As measured, Cu6Sn5 (C2/c) has a shear modulus of 32.68 GPa (293 K, from Young's modulus and Poisson's ratio measured in compression), a Young's modulus of 130 GPa (nanoindentation) and a Poisson's ratio of 0.31 (ultrasonic pulse-echo). When Cu6Sn5 (C2/c) is calculated with optB88-vdW, the polycrystalline shear modulus G is 32.5 GPa, the isotropic Young's modulus is 85.6 GPa, the isotropic Poisson's ratio is 0.319, the C11 is 130 GPa, the C12 is 56.6 GPa and the C13 is 53.6 GPa. Measurements on B6Ba (Pm-3m) find a Young's modulus of 385 GPa (CaB6 type). We ran r²SCAN+rVV10 on B6Ba (Pm-3m, no. 221) and found that its polycrystalline shear modulus G is 141 GPa, its isotropic Young's modulus is 323 GPa, its isotropic Poisson's ratio is 0.146, its C11 is 402 GPa, its C12 is 26.5 GPa and its C13 is 26.5 GPa. In experiments on GaN (P63mc), the shear modulus is 118 GPa, the Young's modulus is 305 GPa (hexagonal, Voigt average of measured single-crystal stiffnesses), the Poisson's ratio is 0.255 (isotropic average of measured elastic constants), the C11 is 390 GPa (wurtzite), the C12 is 145 GPa (298 K) and the C13 is 106 GPa (wurtzite, single crystal, bulk). When α-GaN is calculated with BEEF-vdW, the polycrystalline shear modulus G is 104 GPa, the isotropic Young's modulus is 258 GPa, the isotropic Poisson's ratio is 0.238, the C11 is 317 GPa, the C12 is 106 GPa and the C13 is 72.2 GPa. Measurements on Ca2MgO7Si2 (P-421m) find a C11 of 175 GPa (295 K, piezoelectric resonance) and a C13 of 66 GPa (295 K, piezoelectric resonance). When akermanite Ca2MgO7Si2 is calculated with B3LYP, the polycrystalline shear modulus G is 33.6 GPa, the isotropic Young's modulus is 89.7 GPa, the isotropic Poisson's ratio is 0.334, the C11 is 144 GPa, the C12 is 92.3 GPa and the C13 is 46.7 GPa. When GdVO4 (I41/amd) is calculated with B3LYP, the polycrystalline shear modulus G is 48.8 GPa, the isotropic Young's modulus is 130 GPa, the isotropic Poisson's ratio is 0.328, the C11 is 223 GPa, the C12 is 40.2 GPa and the C13 is 81.9 GPa. As measured, Be (P63/mmc) has a shear modulus of 138 GPa (polycrystal, commercial sheet), a Young's modulus of 300 GPa (hcp, 293 K), a Poisson's ratio of 0.05 (isotropic), a C11 of 299 GPa (single crystal), a C12 of 26.7 GPa (hcp, single crystal, 298 K) and a C13 of 14 GPa (hcp, single crystal, 298 K). We ran LAK on Be (P63/mmc) and found that its polycrystalline shear modulus G is 172 GPa, its isotropic Young's modulus is 355 GPa, its isotropic Poisson's ratio is 0.0335, its C11 is 335 GPa, its C12 is 26.2 GPa and its C13 is 4.4 GPa. When GeO3Sr (Pm-3m, no. 221) is calculated with revTPSS, the polycrystalline shear modulus G is 131 GPa, the isotropic Young's modulus is 316 GPa, the isotropic Poisson's ratio is 0.208, the C11 is 324 GPa, the C12 is 109 GPa and the C13 is 109 GPa. When BaSO4 (Pnma) is measured, the shear modulus is 23.8 GPa (barite, isotropic polycrystalline average), the Young's modulus is 57.8 GPa (barite, polycrystal, natural massive barite) and the Poisson's ratio is 0.318 (295 K, Voigt-Reuss-Hill average of measured elastic constants). When BaSO4 (Pnma) is calculated with HSEsol, the polycrystalline shear modulus G is 17.5 GPa, the isotropic Young's modulus is 47.8 GPa, the isotropic Poisson's ratio is 0.366, the C11 is 100 GPa, the C12 is 51.5 GPa and the C13 is 37.3 GPa.